When TiMoSi₂ (Pmmm) is calculated with DFT-LDA, the lowest zone-center optical phonon frequency (negative if imaginary) is -109.3 cm^-1.
We ran PBE+D3(BJ) on Al₂PSb (R3m) (at 4 GPa) and found that its volume per atom is 23 Å3/atom.
When BaMg₂P₂ (P-3m1) ((10-10) biaxial strain, ε = +1.2%) is calculated with HSE06@PBE, the theoretical lowest direct band-gap energy E_dir is 2.463 eV.
We ran DFT-LDA on RhCo (Fd-3m) and found that its density of states within about 0.4 eV of the Fermi energy is 1.485 states/eV per atom, its spin polarization around the Fermi energy is -11.78 % and its largest on-site spin moment is 1.574 μB.
We ran GGA-PBE on Cd₃AlGaSnO₈ (Cm) ((010) biaxial strain, ε = +1%) and found that its CBM effective mass is 0.17 m_e.
We ran vdW-DF2 on 1T-HfSe₂ (P-3m1) ((0001) biaxial strain, ε = -0.5%) and found that its CBM effective mass is 0.57 m_e.
When HfTi₃Si₃Ge (Pm) is calculated with rev-vdW-DF2, the theoretical bandgap is 0.0 eV.
Measurements on unstrained MoN (hexagonal) find a density of 9.2 g/cm³ (298 K). Measurements on unstrained MoN (hexagonal, N superlattice, P63mc) find a = 5.725, c = 5.608 Å. When δ-MoN (P6₃mc) ((0001) biaxial strain, ε = +0.75%) is calculated with DFT-LDA, the unit-cell parameter a is 5.695 angstrom, the cell length c is 5.563 angstrom, the D_calc is 9.349 g/cc, the average nearest-neighbor distance ⟨d_NN⟩ is 2.124 angstrom, the minimum distance from N to its nearest neighbors is 2.111 angstrom and the longest N–neighbour distance in the first coordination sphere is 2.194 angstrom.
We ran rev-vdW-DF2 on MoRu (P-6m2) (at 2.5 GPa) and found that its volume per atom is 15 Å3/atom.
When TaW₂MoS₈ (P3m1) (+1.5% [1-100] uniaxial strain) is calculated with PBE+D3(BJ), the volume per atom is 18 Å3/atom.
We ran GGA-PBEsol on NiAuSn₈ (C222) and found that its compression modulus is 65 GPa.
When aktashite (Cu₆Hg₃As₄S₁₂) (+1.5% strain along the [0001] axis, no transverse cell relaxation) is calculated with GGA-PBE (remark: doubtful: the gap is so narrow that the bands may be inverted), the hole effective mass m_h* harmonically averaged over directions is 0.194 m_e.
We ran MACE-MPA-0 (machine-learned potential) on MgAl₂ZrO₆ (P4/mmm) and found that its compression modulus is 192 GPa.
When WReS4 (P-3m1) is calculated with optB88-vdW (remark: doubtful: it includes the strain energy of another functional's geometry), the formation energy from the elements is -0.7 eV per atom.
When W₂SeTe₃ (P3m1) is calculated with DFT-LDA (remark: doubtful: it includes the strain energy of another functional's geometry), the formation energy from the elements is -0.1 eV per atom.
We ran GGA-PBEsol on TaNbSb2O10 (Pm) (+2.4% biaxial strain in the (001) plane) and found that its volume per atom is 14 Å3/atom.
When Tl₂ClBr (P4mm) is calculated with GGA-PBE (remark: doubtful), the CBM effective mass is 0.23 m_e.
When Sc₂AlBiO₆ (R3) ((0001) biaxial strain, ε = +1%) is calculated with GGA-PBEsol, the theoretical lowest direct band-gap energy E_dir is 2.622 eV.
We ran GGA-PBE on GeBi₂SeTe₃ (Imm2) and found that its formation energy from the elements is -0.1 eV per atom.
As measured, NbN (phase not stated) has a formation enthalpy of -59 kcal/mol (298 K). When WC-type NbN (P-6m2) is calculated with GGA-PBEsol, the formation energy from the elements is -1.6 eV per atom.
Measurements on Mg3Bi2 (P-3m1) find a longitudinal speed of sound of 3.12 km/s (polycrystal, resonant ultrasound spectroscopy), a transverse speed of sound of 1.52 km/s and a Debye temperature of 175 K (single crystal, calorimetric, T^3 term of low-temperature heat capacity). When α-Mg₃Bi₂ is calculated with DFT-LDA, the stiffness matrix element C44 is 16.84 GPa, the ν_VRH is 0.326, the v_L (polycrystal) is 3.310 km/s, the transverse elastic wave velocity in the polycrystal is 1.681 km/s and the Debye characteristic temperature from elastic data is 186.6 K.
In the lab, LaAg (Pm-3m) shows a volume of 26.58 Å³/atom (diffraction). When LaAg (Pm-3m) is calculated with GGA-PBEsol, the volume per atom is 26 Å3/atom.
We ran rigid-ion Morse (force field) on Si3GeO8 (P1) and found that its volume per atom is 19 Å3/atom.
We ran GGA-PBE on Sc₂Co₃Al₉ (Cmcm) and found that its volume per atom is 15 Å3/atom.